Simulation summary

Formula & Symmetry & System & experiment & Theory & Remark & Result \\
\hline
ilmenite-type LiNbO₃ & #148 & ruthenium incorporated on the niobium sublattice (Ru_Nb), 1 of 8 replaced & - & AM05 & - & calculated highest occupied to lowest unoccupied eigenvalue gap 0.957 eV \\
GdSnO & #129 & - & - & HSE06 & doubtful & average DOS within approximately ±0.4 eV of the Fermi level 0.183 states/eV per atom \\
YPtPdIn & #186 & - & - & r2SCAN & - & average DOS within approximately ±0.4 eV of the Fermi level 0.515 states/eV per atom \\
MgTiAu₄ & - & (010)-oriented slab, approximately 9 Å in thickness, {001}-oriented with respect to the parent tetragonal axes & - & vdW-DF-cx & - & workfunction 5.12 eV \\
Zr₂Ni₂In & #65 & (110) face, 3.8 Å thin film & - & SevenNet-l3i5 (machine-learned potential) & - & specific surface energy 1.48 J/m^2 \\
Ba2ZnAl2 & C2/m & Hg substituting for Zn, 1 in 7 & - & PBEsol & - & average DOS within approximately ±0.4 eV of the Fermi level 0.778 states/eV per atom \\
OsOCl2 & Immm & - & b = 3.701 Å (on the paper's own axes) & r2SCAN+D3(BJ) & doubtful & lattice parameter b 3.701 Å \\
Mg₂CdZnTe₄ & #160 & - & - & HSE06 & - & formation energy from the elements -0.81 eV per atom \\
In₆AlPSb₆ & #1 & neutral aluminum-on-antimony antisite (Al_Sb) (site 4 of 6), periodic cell with 28 atoms & - & r2SCAN+D3(BJ) & - & calculated largest eigenvalue gap in the neighborhood of the Fermi level 0.354 eV; calculated highest occupied to lowest unoccupied eigenvalue gap 0.000 eV \\
In₂AlPAs₂ & #119 & neutral arsenic-on-phosphorus antisite (As_P), relative to the pure elements, supercell of 30 atoms & - & r2SCAN & - & ΔE_f -0.01 eV \\
FeCl₃ & #1 & sulfur incorporated on the chlorine sublattice (S_Cl) (site 3 of 6), 1 of 24 replaced & - & r2SCAN+D3(BJ) & - & lattice constant a 3.678 Å; lattice parameter b 6.900 Å; unit cell dimension c 9.246 Å; mean distance between the dopant and its 2 nearest neighbours 2.259 Å; relative change in mean atomic volume -0.827 % \\
LaPt₄Ni & #162 & - & - & r2SCAN+SOC & - & average DOS within approximately ±0.4 eV of the Fermi level 0.713 states/eV per atom \\
BaGa₂Al₄ & - & (110)-oriented slab, roughly 9 angstroms thick, using the ordered phase's crystallographic axes, outermost gallium atoms replaced by indium & - & HSE06 & doubtful & average DOS within approximately ±0.2 eV of the Fermi level 0.262 states/eV per atom \\
Y3Sc2InN6 & P-3m1 & neutral Y vacancy (site 1 of 2), 48-atom cell, from the pure elements & - & SevenNet-l3i5+D3(BJ) (machine-learned potential) & - & ΔE_f 7.12 eV \\
MgHfZn2 & Fm-3m & Cd substituting for Mg, 1 in 8 & - & r2SCAN & - & energy of substitution 0.44 eV \\
CuSnSb & #156 & (112̄0) face, 4.0 Å thin film & - & HSE06 & - & calculated VBM–CBM gap 0.00 eV \\
Ba2RuInO6 & Fm-3m & P substituting for O, 1 in 18 & - & r2SCAN & not the ground state & energy of substitution 6.00 eV \\
Zr₅Ru₄Cu & #123 & - & - & r2SCAN & - & calculated VBM–CBM gap 0.00 eV \\
NaLaHf₂O₆ & #44 & niobium incorporated on the hafnium sublattice (Nb_Hf), 1 of 8 replaced & - & DD-PBE0 & - & calculated largest eigenvalue gap in the neighborhood of the Fermi level 3.306 eV; calculated highest occupied to lowest unoccupied eigenvalue gap 2.177 eV; total spin moment m_s of the cell 1 Bohr magnetons; maximum site-projected spin moment 0.503 Bohr magnetons \\
Hf₄TiSSe₉ & #8 & nanosheet, 1-layer slab & - & rVV10 & - & E_vac − E_CBM 5.43 eV \\
AgCu₂I₂Br₂ & #35 & - & - & r2SCAN & - & average DOS within approximately ±0.4 eV of the Fermi level 0.816 states/eV per atom \\
SrRh2Zn2 & I4/mmm & (100) surface, 10.6 Å film & - & PBEsol+DMFT & - & long-time d-shell moment in the paramagnet (maximum over sites) 0.117 Bohr magnetons; largest instantaneous d-shell moment m_inst 1.031 Bohr magnetons; mass enhancement factor 1.161 \\
NbV₃Ir₄ & #139 & - & - & PET-OMAD-S (machine-learned potential) & - & Debye temperature from elastic constants 374.8 K \\
Ca₅Mg & #189 & - & - & r2SCAN & - & lattice constant a 6.608 Å; unit cell dimension c 6.184 Å \\